K2BaCdP2(0 1 0) slab in #26 by r2SCAN+rVV10 => workfunction 1.5 eV
Ag2BeGeSe4 in #82 by r²SCAN => theoretical band gap 1.1 eV
MgZn2S3 in #36 by HSEsol => E_form -1.2 eV/atom
Y3InO6 in #148 by HSE06 => theoretical min. direct gap 5.42 eV [experiment: Y1.5In0.5O3 (alloy, Ia-3): band gap = 4.7 eV (film, UV-vis transmission)]